First-principles data

formula; space group; system; expt.; functional; remark; result
La2FeZnO6; R-3; P = 15 GPa; -; r2SCAN-L; -; net moment 0.20 μB/atom
Ca2Cl3F; Pmn21; -; -; HSE06; -; calculated band gap 6.35 eV
RbZnAuS2; Cmme; -; -; MVS; -; mean electron mass 0.48 m_e
NiCu5Sn2; Amm2; -; -; vdW-DF-cx; doubtful: it includes the strain energy of another functional's geometry; energy of formation -0.01 eV/atom
Ga2AlAs3; P31m; -; -; PBEsol; -; calculated smallest direct gap 0.651 eV
Ga5P4Sb; I-4m2; -; -; PBEsol; -; "transverse speed of sound in a polycrystal 3.188 km/s; elastic Debye temperature 378.2 K"
TiCu5; Cmmm; -; -; r2SCAN; without LO-TO splitting; top optical phonon 263 cm-1
Ti3Pd5; P4/mmm; +0.8% biaxial strain parallel to (110); -; HSE12s; -; volume 15.4 Å³/atom
TiRuTe; F-43m; -; -; r2SCAN; -; volume 19.0 Å³/atom
Sr2Ru4Ge2AsP; Amm2; +2% biaxial strain parallel to (100); -; r2SCAN; without LO-TO splitting; top optical phonon 378 cm-1
MgTiAu4; Cmmm; -; -; PET-OMAD-S (machine-learned potential); -; "shear modulus (Hill average) 48.48 GPa; Young's modulus (Hill average) 130.2 GPa; Poisson's ratio (Hill average) 0.343; longitudinal speed of sound in a polycrystal 3.771 km/s; transverse speed of sound in a polycrystal 1.842 km/s; elastic Debye temperature 241.2 K"
HfTiSi; Fmmm; -; -; PET-OMat-S (machine-learned potential); -; energy of formation -0.67 eV/atom
Ga2Te5; I4/m; -; Ga2Te5 (I4/m): smallest direct gap = 1.36 eV (film, optical absorption corrected for scattering); DD-r2SCANH+SOC; -; calculated band gap 1.57 eV
Ga4Al3P7; R3m; -; -; TM; doubtful: it includes the strain energy of another functional's geometry; energy of formation -0.44 eV/atom
MgMnCo2; P4/mmm; -2.25% biaxial strain in the (001) plane; -; r2SCAN+rVV10; -; volume 12.1 Å³/atom
PdAuAgIn; I-4m2; -3.6% biaxial strain parallel to (100); -; r2SCAN; -; lowest optical phonon at the zone centre (negative if imaginary) 100.2 cm⁻¹
β-krypton difluoride; -; P = 1 GPa; -; r2SCAN+rVV10; -; lowest optical phonon at the zone centre (negative if imaginary) 35.78 cm⁻¹
GaAl2N3; I4/mmm; +0.8% biaxial strain parallel to (001); GaAl2N3 (alloy, P63mc): band gap = 4.87 eV (film, optical transmittance and reflectance); GLLB-SC; -; calculated band gap 4.49 eV
NbRhPb; F-43m; -; -; PBEsol+DMFT; -; "largest lasting moment of a d shell in the paramagnet 0.000 μB; largest instantaneous moment of a d shell 1.748 μB"
Pb2ZnSSe2; Imm2; -; -; HSE06; -; energy of formation -0.52 eV/atom
ordered In1.5Ga0.5Te5; Cm; -; -; PET-MAD-S 1.6+D3(BJ) (machine-learned potential); -; volume 33.9 Å³/atom
Sr2Pd2SbAs; C2/m; -; -; r2SCAN+rVV10; -; volume 25.2 Å³/atom
ordered In0.2Ga0.8Sb; I-4m2; -; -; SevenNet-l3i5 (machine-learned potential); -; volume 31.0 Å³/atom
HfGe3Zr4N2; Fmmm; -; -; MS-B86bl; -; volume 17.6 Å³/atom